Computed values

Formula & Symmetry & Case & Method & Remark & Result & observed \\
\hline
trigonal Al$_2$AsP & #156 & +1.5% biaxial strain in the (10-10) plane & PBE+D3 & - & V/N 22.3 Å³ per atom & - \\
monoclinic SnGe$_3$Se$_4$ & #8 & - & rev-vdW-DF2 & - & V/N 24.5 Å³ per atom & - \\
trigonal InSc$_2$N$_3$ & #164 & +3% biaxial strain in the (0001) plane, other dimensions held & PBE & - & E$_{strain}$ 28.97 meV atom⁻¹; mean in-plane normal stress in the tension-positive convention 12.61 GPa & - \\
MoTe$_2$ & - & two-dimensional crystal, +1% biaxial strain in its plane & LDA & - & electron affinity 4.07 eV & - \\
monoclinic SiZr$_5$N$_6$ & #12 & - & PBE & - & ΔH$_f$ -1.38 eV atom⁻¹ & - \\
rhombohedral PbCr$_7$O$_{12}$ & #148 & - & r²SCAN & - & maximum spin magnetic moment on a single atom 2.970 μ_B & - \\
trigonal Ge$_2$In$_2$O$_5$ & #164 & on the lattice of Ge2Ga2O5 & rev-vdW-DF2 & doubtful & average electron effective mass 0.20 mₑ & - \\
Hf3TaS6Se2 & - & sheet, +3% biaxial strain in its plane & PBEsol & - & average nearest-neighbor distance 2.538 Å; out-of-plane distance between the outermost atoms 3.175 Å; minimum first-shell distance around S 2.471 Å; maximum first-shell bond length around sulfur 2.569 Å & - \\
monoclinic Zr$_4$S$_5$Se$_3$ & #8 & - & PBE & doubtful: it includes the strain energy of another functional's geometry & ΔH$_f$ -1.48 eV atom⁻¹ & - \\
hexagonal NbP & #187 & +0.75% biaxial strain in the (0001) plane & PET-MAD-S 1.6 (machine-learned potential) & - & V/N 16.1 Å³ per atom & - \\
HfO2 & C2/m & - & SevenNet-0+D3(BJ) (machine-learned potential) & - & energy difference ΔE relative to the anatase polymorph 39.57 meV atom⁻¹ & - \\
tetragonal SnPbSeTe & #123 & -3% biaxial strain in the (001) plane, other dimensions held & PBE & - & E$_{strain}$ 23.99 meV atom⁻¹; mean in-plane normal stress in the tension-positive convention -4.344 GPa & - \\
hexagonal PtS$_2$ & #186 & - & HSE06 & - & calculated bandgap energy 1.23 eV & PtS2 (P-3m1): band gap = 0.7 eV (powder, quoted from Hulliger) \\
tetragonal SnCoAg$_2$ & #129 & - & MS2 & - & electronic DOS in a window of about ±0.2 eV centered on the Fermi energy 0.347 states/eV per atom & - \\
rhombohedral Ge$_5$Si$_3$ & #160 & +2.25% uniaxial strain along [0001] & LAK & - & V/N 23.0 Å³ per atom & - \\
CuAu-ordered AlGaN$_2$ & - & -1.5% biaxial strain in the (110) plane & PBEsol+D3 & - & calculated minimum vertical band gap 2.846 eV & - \\
Pb3HfSnO7 & I4mm & - & PBE & - & directional harmonic mean hole mass ⟨1/m$_h$*⟩⁻¹ 1.035 mₑ & - \\
tetragonal Ti$_2$ZrNbO$_8$ & #115 & - & MACE-MPA-0 (machine-learned potential) & without LO-TO splitting & top zone-centre optical mode 643 cm^-1 & - \\
ZnSnF6 & Pm & - & PBE+D3(BJ) & doubtful & directional harmonic mean hole mass ⟨1/m$_h$*⟩⁻¹ 7.827 mₑ & - \\
rhombohedral GaTe & #160 & - & HSE06@PBE & - & calculated bandgap energy 0.86 eV & GaTe (monoclinic, C2/m): band gap = 1.8 eV (direct) \\
rhombohedral Si$_2$GeSn & #160 & +4.5% shear strain between [11-20] and [0001] & PET-OMat-S (machine-learned potential) & - & E$_{strain}$ 5.362 meV atom⁻¹; shearing stress 1.513 GPa & - \\
trigonal ZrTiS$_4$ & #156 & - & PBE+D3(BJ) & - & mass density 3.633 g/cm³; average nearest-neighbor distance 2.488 Å; lattice parameter a 3.513 Å; cell parameter along the c axis 11.43 Å; average nearest-neighbor distance at the 6-coordinate Zr site 2.532 Å & - \\
GaInSSe & - & two-dimensional crystal, +1% biaxial strain in its plane & HSE06@PBE & - & calculated bandgap energy 2.16 eV & - \\
Zn2Hg2SeSTe2 & Pmm2 & - & SevenNet-0 (machine-learned potential) & - & VRH shear modulus G 13.14 GPa; isotropic Young's modulus in the Voigt–Reuss–Hill (VRH) scheme 35.87 GPa & - \\
Cr2NbMoN4 & P3m1 & +0.5% biaxial strain in the (0001) plane & PBEsol & - & strain perpendicular to the (0001) plane -0.237 % & - \\
orthorhombic PbSn$_2$In$_3$Li$_2$ & #47 & +0.75% biaxial strain in the (001) plane & PET-MAD-S 1.6 (machine-learned potential) & - & V/N 24.4 Å³ per atom & - \\
orthorhombic TiHfSr$_2$O$_6$ & #25 & - & SevenNet-l3i5 (machine-learned potential) & - & lowest Γ-point phonon frequency excluding acoustic modes (imaginary reported as negative) -153.2 cm^-1 & - \\
Ge4SSe3 & Pm & - & rev-vdW-DF2 & - & calculated minimum vertical band gap 0.975 eV & - \\
In2CS & P3m1 & +2% biaxial strain in the (0001) plane & PBEsol & - & strain perpendicular to the (0001) plane -0.957 % & - \\
tetragonal CuW & #129 & - & PET-OMat-S (machine-learned potential) & - & lowest Γ-point phonon frequency excluding acoustic modes (imaginary reported as negative) 21.96 cm^-1 & - \\
hexagonal GaInS$_2$ & #187 & - & PBEsol+D3 & doubtful: it includes the strain energy of another functional's geometry & ΔH$_f$ -0.65 eV atom⁻¹ & - \\
tetragonal Li$_5$Cl$_4$Br & #139 & at 16 GPa & PW91 & - & calculated minimum vertical band gap 6.269 eV & - \\